First-principles data

With revTPSS, we obtain for GaAl3As4 in P-43m (+3% biaxial strain in the (001) plane) a mean atomic volume of 24 Å³/atom.
Calculations on MgSiPAs in Cc with PBEsol yield a Debye temperature derived from elastic moduli of 371.7 K.
With HSE06, we obtain for monoclinic InAl$_{3}$AsSb$_{3}$ in #8 (+3% (001) biaxial strain, out-of-plane dimension fixed) a theoretical min. direct gap of 0.742 eV, a strain energy of 20.23 meV/atom and an average in-plane stress (tensile positive) of 3.509 GPa.
With r2SCAN, we obtain for trigonal Ti$_{2}$SiMoC$_{4}$ in #156 a mean atomic volume of 12 Å³/atom.
Calculations on AuGaSe2 in I-42m with TASK yield a directionally averaged hole effective mass (harmonic mean) of 0.548 m₀.
With MACE-MPA-0 (machine-learned potential), we obtain for tetragonal Ba$_{5}$In in #123 (-2.4% equibiaxial strain in (100)) a strain energy of 4.572 meV/atom and an average in-plane stress (tensile positive) of -0.556 GPa.
With PBEsol, we obtain for monoclinic Ca$_{2}$Ta$_{2}$O$_{7}$ in #12 a largest normal-mode wavenumber at the simulation cell's Brillouin-zone center of 891.6 1/cm.
With r2SCAN, we obtain for SrNiF6 in R-3m (-1.5% biaxial strain in the (11-20) plane) a lattice parameter a of 7.051 angstrom, a lattice constant c of 6.526 angstrom, a mass density of 4.549 g/cm3, an average nearest-neighbor distance ⟨d$_{NN}$⟩ of 1.876 angstrom, a smallest first-neighbour distance of nickel of 1.770 angstrom and a distance from Ni to its farthest first-shell neighbor of 1.771 angstrom. When unstrained SrNiF6 (R-3m) is measured, a = 7.074, c = 6.656 Å (diffraction).
With PBEsol, we obtain for monoclinic Sc$_{2}$GaAlN$_{4}$ in #10 (remark: without LO-TO splitting) an ω$_{max}$(Γ) of 669 1/cm.
With r2SCAN+SOC, we obtain for tetragonal Sc$_{2}$CoAg in #123 a N(E) within ~0.2 eV of E$_{F}$ of 0.590 states/eV per atom, a highest spin moment of any atom of 1.372 μB and a highest atom-resolved orbital moment m$_{L}$ in absolute value of 0.045 μB.
Calculations on orthorhombic Zr$_{2}$Ti$_{3}$VO$_{2}$ in #44 (uniaxial [010] strain of -3.6%) with HSE06 yield a mean atomic volume of 14 Å³/atom.
With PBEsol+SOC, we obtain for Ba2FeO3 in Immm a net spin moment of 0.5 Bohr magnetons per atom.
With r2SCAN, we obtain for Cu5NiCo2 in I4/mmm a net spin moment of 0.5 Bohr magnetons per atom.
With PBEsol, we obtain for trigonal Al$_{3}$BP$_{3}$Sb in #156 (at 2 gigapascals) a mean atomic volume of 19 Å³/atom.
With LDA, we obtain for NaCl-type ScSe (+0.75% equibiaxial strain in (110)) a lowest q = 0 optical phonon frequency ν$_{opt}$ (minus sign if imaginary) of 245.5 1/cm.
With LDA, we obtain for 10H-ZnS (+1.5% equibiaxial strain in (11$\bar{2}$0)) a strain energy of 3.893 meV/atom and an average in-plane stress (tensile positive) of 2.234 GPa.
With LDA, we obtain for L12 Au$_{3}$Cu (+1% equibiaxial strain in (110)) (remark: doubtful: the k-mesh, or the interpolation on it, may be too coarse) a N(E) within ~0.2 eV of E$_{F}$ of 0.302 states/eV per atom and an average Fermi velocity of 8.300 10⁵ m/s.
With r2SCAN+rVV10, we obtain for rhombohedral Ca$_{2}$LaNbO$_{6}$ in #146 (remark: doubtful) a CBM effective mass of 2.81 m₀.
With PBEsol, we obtain for rhombohedral AlGeP in #160 a bulk modulus B$_{0}$ of 79 GPa.
Calculations on SrLaAg2Ga2 in P-3m1 with SevenNet-l3i5 (machine-learned potential) yield a ΔE$_{f}$ of -0.4 eV per atom.
With PBEsol, we obtain for orthorhombic ZrNb$_{3}$C$_{4}$ in #47 a ΔE$_{f}$ of -0.7 eV per atom.
Calculations on Ta5Ru in Cmmm with PBEsol yield a bulk modulus B$_{0}$ of 230 GPa.
Calculations on tetragonal Co$_{2}$CuAl in #139 with HSE06 (remark: doubtful: the cell isn't fully relaxed) yield a N(E) within ~0.2 eV of E$_{F}$ of 0.319 states/eV per atom, a spin polarisation in the vicinity of the Fermi level of -23.47 %, a C$_{11}$ of -236.0 GPa, a C$_{12}$ of 485.7 GPa, a C$_{13}$ of 189.8 GPa and a C$_{33}$ of -170.6 GPa.
Calculations on Sb2Se3 in P21/m with PBEsol yield a ΔE$_{f}$ of -0.2 eV per atom. Experimentally, Sb2Se3 (Pnma) has a formation enthalpy of -128.7 kJ/mol (298.15 K).
Calculations on monoclinic Pb$_{2}$ZnSnSe$_{4}$ in #10 with r2SCAN yield a mean atomic volume of 26 Å³/atom.
With PBEsol, we obtain for monoclinic BeCd$_{2}$Se$_{3}$ in #9 (remark: doubtful) a static dielectric constant of 11.
Calculations on 4H-SnS2 in P63mc with HSE06+D3 yield a mean atomic volume of 23 Å³/atom.
Calculations on tetragonal Zr$_{2}$Pd$_{3}$Ag in #99 with PBEsol yield a lowest q = 0 optical phonon frequency ν$_{opt}$ (minus sign if imaginary) of 89.09 1/cm, a 300 K lattice-scattering resistivity in the basal plane of 8.586 μΩ·cm, a phonon-limited electrical resistivity ρ$_{c}$ at 300 K of 13.44 μΩ·cm, an electron-phonon mass enhancement parameter λ of 0.139 and a mean free path l$_{e}$ of conduction electrons at 300 K of 20.33 nm.
With r2SCAN+D3(BJ)-ATM, we obtain for VNbMoP3 in R3 (-0.8% biaxial strain in the (0001) plane) a mean atomic volume of 14 Å³/atom.
With HSE06, we obtain for tetragonal Hf$_{4}$CuGa in #97 a C$_{33}$ of 171.8 GPa, a C$_{44}$ of 33.94 GPa, a Hill-averaged Poisson ratio of 0.331, a longitudinal acoustic velocity (polycrystalline average) of 3.844 km/s, a polycrystalline transverse sound velocity of 1.933 km/s and a Debye temperature derived from elastic moduli of 240.7 K.
Calculations on tetragonal VAgGa in #129 with PBEsol+DMFT yield a maximum dynamically screened moment of a d shell in the paramagnetic state of 0.237 μB, a max. d-shell μ$_{inst}$ of 1.888 μB and a quasiparticle mass enhancement factor m*/m$_{b}$ of 1.253.
With SevenNet-l3i5 (machine-learned potential), we obtain for CsRbK2OI2 in I4mm a lowest q = 0 optical phonon frequency ν$_{opt}$ (minus sign if imaginary) of 29.13 1/cm.